{"formula": "LiAgCuTaTe4", "sg": "P222", "xc": "r2SCAN", "lattice constant a [Å]": 5.986, "lattice constant b [Å]": 6.318, "lattice constant c [Å]": 6.671, "density [g/cm³]": 5.724, "mean distance to the nearest neighbour [Å]": 2.645}
{"formula": "calcium scandate", "sg": "Pnma", "xc": "r2SCAN", "lattice constant a [Å]": 9.465, "lattice constant b [Å]": 3.147, "lattice constant c [Å]": 11.13, "density [g/cm³]": 3.887, "mean distance to the nearest neighbour [Å]": 2.144, "shortest distance from Ca to its first shell of neighbours [Å]": 2.417, "expt.": "a = 9.65, b = 3.16, c = 11.2 Å (diffraction, on the paper's own axes), density 3.89 g/cm³"}
{"formula": "Au4Cu3Li", "sg": "I4/mmm", "xc": "PBEsol", "remark": "doubtful", "lattice constant a [Å]": 3.963, "lattice constant c [Å]": 14.49}
{"formula": "KTlInF7", "sg": "Amm2", "xc": "HSE06", "lattice constant a [Å]": 4.234, "lattice constant b [Å]": 6.806, "lattice constant c [Å]": 11.08, "density [g/cm³]": 5.112, "mean distance to the nearest neighbour [Å]": 2.223}
{"formula": "C6N6O3", "sg": "P2_1", "case": "+1.5% biaxial strain in the (001) plane", "xc": "r²SCAN+D3(BJ)", "lattice constant a [Å]": 6.016, "lattice constant b [Å]": 7.621, "lattice constant c [Å]": 8.953, "density [g/cm³]": 1.725, "mean distance to the nearest neighbour [Å]": 1.257, "shortest distance from O to its first shell of neighbours [Å]": 1.191, "expt.": "C6N6O3 (P21): a = 6.093, b = 7.504, c = 9.297 Å (293 K, on the paper's own axes)"}
{"formula": "MgZn2", "sg": "C2/c", "case": "+0.5% biaxial strain in the (001) plane", "xc": "r2SCAN", "lattice constant a [Å]": 8.517, "lattice constant b [Å]": 4.767, "lattice constant c [Å]": 5.758, "density [g/cm³]": 5.247, "mean distance to the nearest neighbour [Å]": 2.723, "shortest distance from Zn to its first shell of neighbours [Å]": 2.689, "expt.": "unstrained MgZn2 (η', distorted Ni2In (B8_2) type, P21/m): density 4.34 g/cm³ (density from lattice constants, precipitate in Al-Zn-Mg alloy, electron diffraction)"}
{"formula": "Pd2CuSn4", "sg": "R-3m", "xc": "r2SCAN", "lattice constant a [Å]": 4.304, "lattice constant c [Å]": 27.22, "density [g/cm³]": 8.573, "mean distance to the nearest neighbour [Å]": 2.674, "shortest distance from Cu to its first shell of neighbours [Å]": 2.594, "longest distance from Cu to its first shell of neighbours [Å]": 2.779}
{"formula": "Y2Pt3Pd3", "sg": "Pmmm", "case": "+1% biaxial strain in the (001) plane", "xc": "r2SCAN", "lattice constant a [Å]": 4.102, "lattice constant b [Å]": 4.136, "lattice constant c [Å]": 8.185, "density [g/cm³]": 12.94, "mean distance to the nearest neighbour [Å]": 2.896, "shortest distance from Pd to its first shell of neighbours [Å]": 2.892}
{"formula": "Mo4IrRhCu2", "sg": "P4/mmm", "case": "-4.5% biaxial strain in the (001) plane", "xc": "r2SCAN", "lattice constant a [Å]": 3.549, "lattice constant c [Å]": 8.545, "density [g/cm³]": 12.44, "mean distance to the nearest neighbour [Å]": 2.509, "shortest distance from Rh to its first shell of neighbours [Å]": 2.509, "longest distance from Rh to its first shell of neighbours [Å]": 2.777}
{"formula": "Ag2NiAu9", "sg": "C2/m", "xc": "PBEsol", "remark": "doubtful: the k-mesh, or the interpolation on it, may be too coarse", "lattice constant a [Å]": 13.97, "lattice constant b [Å]": 5.675}
{"formula": "Fe4CoNi3", "sg": "P4mm", "xc": "PBEsol", "lattice constant a [Å]": 2.437, "lattice constant c [Å]": 14.50, "density [g/cm³]": 8.840, "mean distance to the nearest neighbour [Å]": 2.437, "shortest distance from Co to its first shell of neighbours [Å]": 2.437, "longest distance from Co to its first shell of neighbours [Å]": 2.508}
{"formula": "FeCoNi2B4", "sg": "Pm", "case": "+3% uniaxial strain along [100]", "xc": "r2SCAN", "lattice constant a [Å]": 4.007, "lattice constant b [Å]": 2.968, "lattice constant c [Å]": 5.262, "density [g/cm³]": 7.307, "mean distance to the nearest neighbour [Å]": 1.953, "shortest distance from Co to its first shell of neighbours [Å]": 2.099}
{"formula": "Mg4AuCu2Al", "sg": "C2/m", "xc": "PBEsol", "lattice constant a [Å]": 8.022, "lattice constant b [Å]": 4.439, "lattice constant c [Å]": 8.054, "density [g/cm³]": 5.608, "mean distance to the nearest neighbour [Å]": 2.717, "β of the conventional cell [°]": 112.3}
{"formula": "LaIn2BiTe4", "sg": "P2/m", "xc": "r2SCAN", "lattice constant a [Å]": 7.975, "lattice constant b [Å]": 4.583, "lattice constant c [Å]": 8.290, "density [g/cm³]": 6.293, "mean distance to the nearest neighbour [Å]": 3.252, "β of the conventional cell [°]": 108.7}
{"formula": "ordered Ta0.5Nb0.5W3", "sg": "P4/mmm", "xc": "r2SCAN", "lattice constant a [Å]": 4.522, "lattice constant c [Å]": 6.400, "density [g/cm³]": 17.47, "mean distance to the nearest neighbour [Å]": 2.769}
{"formula": "TiWAlC", "sg": "P-6m2", "case": "+0.5% uniaxial strain along [1-100]", "xc": "r2SCAN", "lattice constant a [Å]": 3.020, "lattice constant c [Å]": 13.62, "density [g/cm³]": 8.382, "mean distance to the nearest neighbour [Å]": 2.280, "shortest distance from W to its first shell of neighbours [Å]": 2.126, "longest distance from W to its first shell of neighbours [Å]": 2.130}